First-principles data

Compound	Symmetry	Functional	Result	measured
PbSb2Th3	No. 164	GGA-PBEsol	mass density 10.01 g cm⁻³; DOS at the Fermi level 0.68 per eV per atom	-
InLu2Pd2	No. 127	r2SCAN meta-GGA	atomic volume 21 Å³ per atom	-
SbBr3	P63/mmc	HSE06+D3	calculated direct gap Eg^dir 3.29 eV; mass density 4.18 g cm⁻³; energy above the lowest-energy combination of other phases 156 meV/atom	SbBr3 (phase not stated): density 4.35 g/cm³ (298 K)
GePdTi	No. 189	r2SCAN meta-GGA	mass density 8.08 g cm⁻³; energy above the lowest-energy combination of other phases 30 meV/atom; cohesive energy Ec 4.93 eV/atom; DOS at the Fermi level 0.36 per eV per atom	-
strontium diboride (SrB2)	No. 191	r2SCAN meta-GGA	calculated VBM–CBM gap 0.0 eV	-
AsGaTeZn	No. 9	r2SCAN+rVV10	net spin moment 0.0 μB per atom	-
smithsonite (zinc(II) carbonate)	No. 167	HSE06 hybrid DFT	ΔHf -1.5 eV/atom	formation enthalpy -812.78 kJ/mol (smithsonite, 298 K)
PaS3	Pm-3m	r2SCAN+rVV10	calculated VBM–CBM gap 0.0 eV	-
scandium monotelluride (ScTe)	No. 194	r2SCAN, for the best-conducting or the mean polarisation	first plasmon energy Ep (best-conducting or mean polarisation) 2.06 eV	-
CuLi2Sn2	No. 141	r2SCAN meta-GGA	resistivity ρ at 300 K 12 micro-ohm cm	-
BiTeCl	Pnma	derived from perturbation theory for the dielectric response (r2SCAN)	greatest of the three principal refractive indices 3.77; average Born effective charge of Bi 4.59 e	-
lanthanum tantalum oxynitride (LaTaON2)	No. 26	HSE06 hybrid DFT	calculated direct gap Eg^dir 2.46 eV	LaTaON2 (alloy, Imma): band gap 2.0 eV (optical measurement)
Li2SbTe9	No. 164	r2SCAN+rVV10, from the optical spectrum	Drude plasma frequency 5.40 eV	-
CuLuSi	No. 187	r2SCAN meta-GGA	net spin moment 0.0 μB per atom	-
lanthanum metal (La)	No. 225	a learned potential, quasi-harmonic to first order, on a structure that the potential relaxed and DFT didn't	average linear thermal expansion coefficient at room temperature (machine-learning potential) 4.3 10⁻⁶/K; linear thermal expansivity α averaged over 300–1000 K with a machine-learned force field 4.3 10⁻⁶/K; MLIP-predicted mode-averaged Gruneisen parameter at room temperature 0.33; αV KT (300 K, ML potential) 0.37 MPa/K; linear thermal expansion coefficient along the a axis at room temperature from a machine-learning potential 4.3 10⁻⁶/K; αb (300 K, MLIP) 4.3 10⁻⁶/K	La (P63/mmc): linear thermal expansion coefficient 5 10⁻⁶/K (300 K, averaged over directions), Grüneisen parameter 1 (approximate), linear thermal expansion coefficient 1 10⁻⁶/K (in the basal plane, 293 K)
Li3GaF6	C2/m	PBEsol, of the electrons alone, at long wavelengths	optical index n 1.455; birefringence δ 0.032	-